DFT results

Calculations on Al3AsSb2 [P3m1, No. 156] (+3% biaxial strain in the (11-20) plane, other dimensions held) with PBE0 (remark: doubtful: it includes the strain energy of another functional's geometry) yield a ΔE vs. the undeformed cell of 32.88 meV/atom.
With PBEsol, we obtain for KCoF3 [P4/mmm] (at 3 GPa) a calculated electronic band gap of 0.00 eV.
Experiment gives MnTe (NiAs type, P63/mmc) an ordered moment of 5 μB (for Mn). Calculations on MnTe [Cmcm, No. 63] with PBE yield a mean density of states in a window of roughly ±0.4 eV centred on EF of 0.609 states/eV per atom and a largest local spin magnetic moment μ_spin of 3.777 μ_B.
With LDA, we obtain for NiPdSi2 [P2_1/m, No. 11] (on the lattice of PdNiGe2) a calculated electronic band gap of 0.00 eV.
Calculations on LaGe3 [Pm-3m, No. 221] with MACE-MPA-0 (machine-learned potential) (remark: without LO-TO splitting) yield a highest Γ-point phonon frequency of 171 cm-1.
Calculations on orthorhombic NiGe [Pnma, No. 62] (-3.6% biaxial strain in the (001) plane) with r2SCAN yield a mean density of states in a window of roughly ±0.2 eV centred on EF of 0.333 states/eV per atom.
In experiments on Hf0.5Zr0.5O2 (ferroelectric orthorhombic, Pca21), the static permittivity is 40 (film, 10 nm, C-V measurement). Calculations on ZrHfO4 [P-4m2, No. 115] (+3% uniaxial strain along [001]) with PBE yield a static dielectric constant ε0 of 137.6.
With r2SCAN, we obtain for a two-dimensional structure of BN (+0.8% biaxial strain in its plane) (remark: without LO-TO splitting) a highest Γ-point phonon frequency of 1318 cm-1.
When GaN (P63mc) is measured, the volume is 11.52 Å³/atom (diffraction). With PW91, we obtain for GaN a mean atomic volume of 12.1 A^3/atom.
With PBE, we obtain for Ni3Tm2B6 [Cmmm, No. 65] a cell parameter a of 7.657 Å, a lattice parameter b of 8.598 Å and a cell length c of 3.442 Å.
Calculations on TiHfGe2Si2 [F222, No. 22] (+2.4% biaxial strain in the (001) plane, other dimensions held) with PBEsol yield a mean density of states in a window of roughly ±0.2 eV centred on EF of 0.355 states/eV per atom, a ΔE vs. the undeformed cell of 15.94 meV/atom and an average in-plane stress (tensile positive) of 6.365 GPa.
With PBEsol, we obtain for a sheet of PbHgSe2 (-0.75% biaxial strain in its plane) a hole conductivity effective mass (directional harmonic mean) of 0.103 m₀, a ΔE vs. the undeformed cell of 0.942 meV/atom and an average in-plane stress σ2D (+ tensile, − compressive) of -0.480 N/m.
Calculations on Na2Sn2O3 [R-3m] with SevenNet-0 (machine-learned potential) yield an elastic stiffness constant C44 of 6.80 GPa, a polycrystalline Poisson's ratio ν (Hill average) of 0.265, a longitudinal wave velocity of the polycrystalline aggregate of 3.385 km/s, a transverse acoustic velocity vT in polycrystalline form of 1.914 km/s and an elastic Debye temperature θD of 239.3 K.
Calculations on TiMnAgO4 [Pnma, No. 62] with r2SCAN yield a largest local spin magnetic moment μ_spin of 3.790 μ_B.
With PBEsol, we obtain for V2SbTe [P-6m2, No. 187] (remark: not the ground state) a mass density of 7.267 g/cc, a ⟨dNN⟩ of 2.720 Å, a cell parameter a of 4.117 Å, a cell length c of 5.466 Å and an avg. NN distance at the V site (8 neighbors) of 2.740 Å.
Calculations on a two-dimensional structure of Hf3S5Se (-0.75% biaxial strain in its plane) with PET-OMAD-S+D3(BJ) (machine-learned potential) yield a ΔE vs. the undeformed cell of 1.137 meV/atom and an average in-plane stress σ2D (+ tensile, − compressive) of -0.664 N/m.
Calculations on GeSi2O6 [C222, No. 21] (-1.5% biaxial strain in the (001) plane) with PET-OMat-S+D3(BJ) (machine-learned potential) yield a ΔE vs. the undeformed cell of 2.275 meV/atom and an average in-plane stress (tensile positive) of -1.656 GPa.
With PBEsol, we obtain for anti-Ruddlesden–Popper Bi2Ca4O (+3% uniaxial strain along [001], other dimensions held) a ΔE vs. the undeformed cell of 5.302 meV/atom and a uniaxial stress (tension positive) of 2.260 GPa.
With PBE, we obtain for V2W [Fd-3m, No. 227] (remark: without LO-TO splitting) a highest Γ-point phonon frequency of 447 cm-1.
With PW91, we obtain for NiCoRuSi6 [P3m1, No. 156] a calculated electronic band gap of 0.00 eV.
With LDA, we obtain for In2SeS [P-3m1, No. 164] an elastic stiffness constant C13 of 15.34 GPa, an elastic stiffness constant C33 of 40.19 GPa, an elastic stiffness constant C44 of 9.57 GPa and a polycrystalline Poisson's ratio ν (Hill average) of 0.283.
With PBE, we obtain for Hg3Se2Te [P-3m1, No. 164] a mean atomic volume of 25.9 A^3/atom.
With LDA, we obtain for RuTaO4 [Cmmm, No. 65] a mass density of 8.921 g/cc, a ⟨dNN⟩ of 1.974 Å, a cell parameter a of 6.413 Å, a lattice parameter b of 6.517 Å, a cell length c of 3.082 Å and an avg. NN distance at the Ta site (6 neighbors) of 1.980 Å.
With PBE, we obtain for RhSr2O4 [I4/mmm, No. 139] (at 9 GPa) a net spin moment of 0.14 Bohr magnetons per atom.
Calculations on InBNP [P-6m2, No. 187] with r²SCAN+D3(BJ) (remark: doubtful) yield a hole conductivity effective mass (directional harmonic mean) of 0.288 m₀.
Calculations on Al3PAs2 [P3m1] with PET-MAD-S 1.6 (machine-learned potential) yield a heat of formation of -0.65 eV atom⁻¹.
Calculations on YScGaN3 [Pm] with PBE yield a mean atomic volume of 12.3 A^3/atom.
Calculations on SnSi3C2Ge2 [Cm, No. 8] (-1% biaxial strain in the (001) plane) with PBE yield a mean atomic volume of 16.6 A^3/atom.
Experimentally, unstrained ZnTe (zinc blende, F-43m) has a band gap of 2.25 eV. With PBE0, we obtain for ZnTe [F-43m] (+1.6% uniaxial strain along [001], other dimensions held) a calculated electronic band gap of 2.39 eV.
With PBE, we obtain for SnGaCo2 [P4/mmm, No. 123] (at 6 GPa) a calculated electronic band gap of 0.00 eV.
In experiments on unstrained Cu4Al3 (ζ), the density is 5.6 g/cm³. Calculations on Cu4Al3 [C2/m] (-2% biaxial strain in the (001) plane) with r2SCAN yield a cell parameter a of 8.319 Å, a lattice parameter b of 2.684 Å, a cell length c of 7.909 Å, a mass density of 6.322 g/cc, a ⟨dNN⟩ of 2.503 Å and a shortest Cu–neighbor distance in the first coordination shell of 2.466 Å.
Calculations on TiPBr [P-6m2] (+1.5% biaxial strain in the (0001) plane) with rVV10 yield a cell parameter a of 3.740 Å, a cell length c of 11.91 Å, a mass density of 3.655 g/cc, a ⟨dNN⟩ of 2.538 Å, a shortest Br–neighbor distance in the first coordination shell of 2.717 Å and a longest Br–neighbour distance in the first coordination sphere of 2.717 Å.